Computed values

| crystal | space group | system | method | remark | result | measured |
|---|---|---|---|---|---|---|
| KLiNb2O6 | R3, rhombohedral | - | DFT-PBEsol | doubtful: it includes the strain energy of another functional's geometry | formation energy from the elements -2.58 eV per atom | - |
| GePb2O6 | C2, monoclinic | - | MACE-MPA-0 (machine-learned potential) | - | cell volume per atom 13.8 Å^3/atom | - |
| LuRbTe2 | I4/mcm | - | SevenNet-0 (machine-learned potential) | - | elastic tensor component C44 4.15 GPa; ν_VRH 0.301; polycrystalline P-wave velocity 1.945 km s⁻¹; transverse acoustic velocity v_T in polycrystalline form 1.038 km s⁻¹; Debye temperature derived from elastic moduli 100.1 K | - |
| PdCuTi4 | P4/mmm, tetragonal | - | DFT-PBE | doubtful | average DOS within approximately ±0.2 eV of the Fermi level 1.613 states/eV per atom | - |
| La2NiAlO6 | P4/mmm | - | PET-OMat-S (machine-learned potential) | - | lowest zone-centre optic mode frequency (negative when imaginary) -125.8 cm⁻¹ | - |
| MgC2 (magnesium dicarbide) | I4/mmm, tetragonal | - | DFT-PBE | - | lowest zone-centre optic mode frequency (negative when imaginary) 123.2 cm⁻¹; mean electronic dielectric constant ε_∞ 4.401 | - |
| Ca2BiNbO6 | I4/m, tetragonal | - | DFT-PBE | - | effective mass of electrons 0.62 m_e | - |
| InAl3N4 | P3m1 | -1.5% biaxial strain in the (0001) plane, other dimensions held | HSE06@PBE | - | calculated electronic band gap 2.57 eV | - |
| Cs3K2Cl5 | P4/mmm, tetragonal | - | PET-MAD-S 1.6 (machine-learned potential) | - | formation energy from the elements -2.23 eV per atom | - |
| MoSSe | P-3m1 | on the lattice of HfSSe | optB88-vdW | doubtful | average DOS within approximately ±0.2 eV of the Fermi level 0.748 states/eV per atom | - |
| cubic cesium lead tribromide | Pm-3m, cubic | +3% uniaxial strain parallel to [110] | LAK | - | m_h* (harmonic average over directions) 0.219 m_e; energy difference ΔE with respect to the unstrained lattice 1.584 meV/atom; uniaxial tensile stress (negative in compression) 0.421 GPa | unstrained CsPbBr3 (Pnma): hole mass = 0.26 m_e (angle-resolved photoelectron spectroscopy) |
| LiNbO3-type lithium metatantalate | - | - | DFT-r2SCAN | - | effective mass of electrons 1.09 m_e | - |
| SnSi2 | P6/mmm | - | SevenNet-0 (machine-learned potential) | doubtful: it relaxed to a cell whose proportions differ from the given one's by over 8% | ΔE relative to I41/amd 33.63 meV/atom | - |
| CsCl-type thallous chloride | - | - | DFT-r2SCAN | - | effective mass of electrons 0.25 m_e | electron mass = 0.56 m_e (polaron mass, low temperature, cyclotron resonance) |
| WC-type tantalum monocarbide | P-6m2, hexagonal | - | DFT (LDA) | - | cell volume per atom 11.1 Å^3/atom | TaC (Fm-3m): volume = 11.04 Å³/atom (diffraction) |
| W2SeTe3 | - | isolated sheet, uniaxial strain of +3% in the sheet plane, transverse to the shortest primitive vector | DFT-PBE | without LO-TO splitting | highest optical phonon frequency at Γ 257 cm⁻¹ | - |